{"formula": "ordered Sn₀.₄Ge₀.₆Te", "sg": "R3̄m", "xc": "PET-OMat-S (machine-learned potential)", "elastic stiffness constant C44 [GPa]": 42.26, "polycrystalline Poisson's ratio ν (Hill average)": 0.245, "isotropic aggregate VP [km s⁻¹]": 3.477, "vt (polycrystal) [km s⁻¹]": 2.021, "θD from elastic constants [K]": 216.6}
{"formula": "ordered MgSn₀.₅Si₀.₅As₂", "sg": "I4̄", "case": "-1% biaxial strain in the (100) plane", "xc": "DFT-HSE06", "volume [Å3/atom]": 25.1}
{"formula": "C₃₀H₃₆Br₂N₂O₄", "sg": "P1̄", "case": "at 0.5 GPa", "xc": "r2SCAN+D3(BJ)", "remark": "doubtful: two programs disagree under rVV10", "a [Å]": 4.459, "unit-cell parameter c [Å]": 17.96, "measured": "C30H36Br2N2O4 (P-1): a = 4.681, b = 8.334, c = 18.206 Å (153 K, X-ray diffraction, on the paper's own axes)"}
{"formula": "Sc3ZnO", "sg": "Cmcm", "xc": "MACE-MPA-0 (machine-learned potential)", "formation energy from the elements [eV/atom]": -1.41}